DFT results

formula, space group, case, experiment, theory, remark, result
Cs2PbSi, Cmcm, -, -, PBEsol, -, DOS near EF (about ±0.2 eV) 0.726 states/eV per atom
MgPb3TeS2Se, P1, at 1.5 GPa, -, r²SCAN, -, calculated E_gap 0.74 eV
Ti6O, P-31c, (10-10) in-plane biaxial strain of +1.2%, unstrained Ti6O (P-31c): volume 15.49 Å³/atom (diffraction), r²SCAN, -, V/N 15.4 Å³/atom
InSc2S, R-3m, -, -, HSE06, -, formation energy from the elements -1.29 eV atom⁻¹
VLuO3 perovskite, -, at p = 5 GPa, -, OFR2, -, calculated E_gap 0.00 eV
Nb2Hf3C4, C2/m, -, -, MS-B86bl, -, DOS near EF (about ±0.2 eV) 0.282 states/eV per atom
Zn2MgF6, P-31m, -, -, PBEsol, -, elastic tensor component C33 116.8 GPa; elastic tensor component C44 54.69 GPa; Hill-averaged Poisson ratio 0.318; polycrystalline longitudinal sound velocity 5.931 km s⁻¹; isotropic aggregate VS 3.062 km s⁻¹; elastic-constant Debye temperature TD 456.5 K
Sc2MnPt9, I4/mmm, I4/mmm order with 67% unlike pairs, -, PBEsol, not the ground state, K0 232 GPa